* BiGaO3 [P6_3/mmc], external pressure of 3 GPa: r2SCAN calculated band gap 1.73 eV
* beta-In2Se3: PBE+D3(BJ) volume 24.9 Å³ per atom; vs observed: volume 27.85 Å³/atom (diffraction)